When ZnSiN2 (P3m1) is calculated with LDA, the hole conductivity effective mass (directional harmonic mean) is 0.678 mₑ. We ran PBE on V3Co2NiSi3 (P3m1) (uniaxial [1-100] strain of +0.8%) and found that its average DOS within approximately ±0.2 eV of the Fermi level is 0.498 states/eV per atom, its spin polarisation near the Fermi level is 30.96 %, its maximum atom-resolved spin moment is 0.441 μ_B, its strain energy is 0.544 meV per atom and its σ (uniaxial, tension positive) is 1.679 GPa. When Ba2ZrTiO6 (Fm-3m) is calculated with PBEsol, the a-axis lattice constant is 8.154 Å, the volumetric mass density is 6.246 g/cm3 and the average distance from each atom to its closest neighbor is 2.174 Å. When Ge2Si (P3m1) (+1.5% uniaxial strain along [11-20]) is calculated with PBEsol, the average transverse strain is -0.312 %. When WMoS2Se2 (P3m1) is calculated with HSE06@PBE, the computed lowest direct bandgap is 2.116 eV. In the lab, WMoS2Se2 (alloy, P63/mmc) shows an optical gap of 1.74 eV (nanostructure, UV-Vis absorbance). We ran PBEsol on AgCuRu2 (Pmmm) and found that its volumetric mass density is 11.19 g/cm3, its average distance from each atom to its closest neighbor is 2.460 Å, its a-axis lattice constant is 2.619 Å, its length of lattice vector b is 4.113 Å, its c lattice constant is 5.146 Å and its average of the 11 shortest interatomic distances from the Ru site is 2.695 Å. We ran PBE+D3(BJ) on MgZn3S3Te (P3m1) and found that its mean atomic volume is 22.7 Å^3/atom. When ordered Ge0.2Si0.8C (I-4m2) is calculated with vdW-DF-C09, the hole conductivity effective mass (directional harmonic mean) is 0.470 mₑ. We ran PBEsol on TiNbO4 (I-4m2) and found that its formation energy per atom is -2.88 eV/atom. When TiCoAl2 (P4/mmm) is calculated with PBE, the average DOS within approximately ±0.2 eV of the Fermi level is 0.872 states/eV per atom and the mean Fermi velocity ⟨vF⟩ is 3.042 10⁵ m/s. When Ag4In (P-6m2) is calculated with PBE (remark: doubtful: it includes the strain energy of another functional's geometry), the formation energy per atom is 0.06 eV/atom. We ran PET-OMat-S (machine-learned potential) on PtCo3SnS2 (R-3m) and found that its formation energy per atom is -0.10 eV/atom. When ZrTiMoN3 (P3m1) is calculated with PBEsol, the formation energy per atom is -1.36 eV/atom. When calcite-type VBO3 (R-3c) (+0.5% biaxial strain in the (0001) plane) is calculated with SCAN, the maximum atom-resolved spin moment is 1.901 μ_B. When CoPt2NiSi2 (R3m) (under 12 GPa) is calculated with r²SCAN, the average DOS within approximately ±0.2 eV of the Fermi level is 0.567 states/eV per atom. We ran PET-MAD-S 1.6 (machine-learned potential) on Sc2InN3 (Immm) and found that its mean atomic volume is 11.8 Å^3/atom.